Calculated properties

* Hg3STe2 in P3m1, #156: LDA computed gap between filled and empty levels 0.000 eV
* Ga2AlAs2N in Pm, #6: revPBE+D3(BJ) density of states within about 0.4 eV of the Fermi level 0.100 states/eV per atom
* Bi3SbTe6 in Cm, #8: HSE06@PBE computed smallest direct gap 0.431 eV
* type-VIII clathrate Si, substitutional Al (Al_Si) (site 2 of 4), 1-in-46 replacement: PBE net spin moment of the cell 0.998 μB, largest spin moment on one atom 0.042 μB
* TiCl4 in P2/c, #13: LDA volume 22.3 Å³ per atom; vs expt.: TiCl4 (P21/c): volume 29.62 Å³/atom (150 K, diffraction)
* AlSb in F-43m, #216, (110) slab, 13.2 Å thick: PBEsol+D3 electron affinity 4.18 eV; vs expt.: electron affinity 3.6 eV ((110) face, photoelectric threshold minus the band gap)
* In3GaAl4 in Pm: PBEsol mean distance from Ga to its 12 nearest neighbours 3.065 Å, mean distance from In to its 12 nearest neighbours 3.117 Å
* C40 TaSi2: r2SCAN+rVV10 (remark: doubtful: it includes the strain energy of another functional's geometry) formation energy -0.47 eV per atom; vs expt.: formation enthalpy -28.5 kcal/mol (hexagonal, 298 K)